Simulation summary

Crystal; Symmetry; System; experiment; Functional; Calculated largest eigenvalue gap in the neighborhood of the Fermi level [eV]; Calculated energy of the lowest unoccupied state relative to the highest occupied state [eV]
Ba2O6TiZr; Fm-3m; -; Ba2O6TiZr (alloy, Pm-3m): band gap 3.3 eV (diffuse reflectance); HSE06; 3.909; 3.909
beta-HfMo2O8; C2/c; -; -; HSE06; 4.484; 4.484
Al2NbO8Ta; C2; -; -; r2SCAN; 3.249; 3.249
ordered W0.5Mo0.5S2; Amm2; vanadium-on-tungsten substitution, doped with 16.7% vanadium; undoped W0.5Mo0.5S2 (alloy, P63/mmc): band gap 1.4 eV (photoluminescence at ambient conditions); HSE06+D3(BJ); 1.184; 0.000